DFT results

1. TaO (space group R-3m), at the lattice parameters of VO: rev-vdW-DF2 lowest optical phonon at the zone centre (negative if imaginary) 427.7 cm⁻¹
2. LuIr4Au (space group F-43m): WC density of states within about 0.2 eV of the Fermi level 1.119 states/eV per atom
3. PbZrO3 (space group P21/m), 12 GPa: BLYP volume 13.6 Å³ per atom [experimental value: PbZrO3 (Pbam) at ambient pressure: volume = 14.27 Å³/atom (100 K, diffraction)]
4. AlAsSiS (space group P3m1): r2SCAN+D3(BJ) (remark: without LO-TO splitting) top optical phonon 513 cm⁻¹
5. B2NP (space group Pmn21), -2.25% axial strain along [010] at fixed cross-section: r2SCAN mean distance to the nearest neighbour 1.666 Å, shortest distance from N to its first shell of neighbours 1.561 Å, longest distance from N to its first shell of neighbours 1.715 Å
6. rutile-type ZrO2, under biaxial strain of +2% in the (001) plane: PBEsol lowest optical phonon at the zone centre (negative if imaginary) 121.4 cm⁻¹, mean lattice thermal conductivity at 300 K 13.98 W/(m K), lattice thermal conductivity across the c axis at 300 K 11.47 W/(m K), lattice thermal conductivity along the c axis at 300 K 18.99 W/(m K), mean lattice thermal conductivity at 300 K with a single isotope of each element 14.15 W/(m K) [experimental value: unstrained ZrO2 (phase not stated): thermal conductivity = 2 W/(m K) (ceramic, stabilised), thermal conductivity = 0.0195 W/(cm K) (ceramic, 298 K), thermal conductivity = 2 W/(m K) (typical value)]
7. Cu2AlGa3O8 (space group R-3m): MACE-MPA-0 (machine-learned potential) shear modulus (Hill average) 54.48 GPa, Young's modulus (Hill average) 145.9 GPa, highest zone-centre vibration of the computed cell 603.7 cm⁻¹, energy of mixing from CuAl2O4 and CuGa2O4 in the Fd-3m structure 6.023 meV/atom, Poisson's ratio (Hill average) 0.340, longitudinal speed of sound in a polycrystal 6.345 km/s
8. Cu2ZnGeTe3S (space group Cm), [010] axis strained uniaxially by +1.2%: PBEsol lowest optical phonon at the zone centre (negative if imaginary) 55.32 cm⁻¹
9. Au2Cu (space group C2/m): HSE06 calculated band gap 0.00 eV
10. monoclinic SiAs (space group C2/m), 1.5 GPa: DD-PBE0 calculated smallest direct gap 1.231 eV [experimental value: SiAs (C2/m) at ambient pressure: band gap = 1.45 eV (powder, diffuse reflectance)]
11. NiAgIn4 (space group P4/mmm): PBEsol bulk modulus 75 GPa
12. TiNbGe2Si2 (space group F222): PBEsol longitudinal speed of sound in a polycrystal 6.981 km/s, transverse speed of sound in a polycrystal 4.272 km/s, elastic Debye temperature 571.0 K
13. Sc2InGaN4 (space group Pm): HSE06 volume 13.8 Å³ per atom
14. Sr2Ir2InSi (space group P4mm): vdW-DF2 energy of formation -0.54 eV per atom
15. Al3PBi2 (space group P3m1): PET-OMAD-S (machine-learned potential) shear modulus (Hill average) 22.75 GPa, Young's modulus (Hill average) 59.34 GPa, elastic constant C11 80.81 GPa, elastic constant C12 35.89 GPa, elastic constant C13 30.72 GPa, elastic constant C33 98.88 GPa
16. Cs2RbZn3H9 (space group R-3m): MACE-MPA-0 (machine-learned potential) elastic constant C11 57.01 GPa, elastic constant C12 22.41 GPa, elastic constant C13 14.87 GPa, elastic constant C33 77.47 GPa, elastic constant C44 -10.67 GPa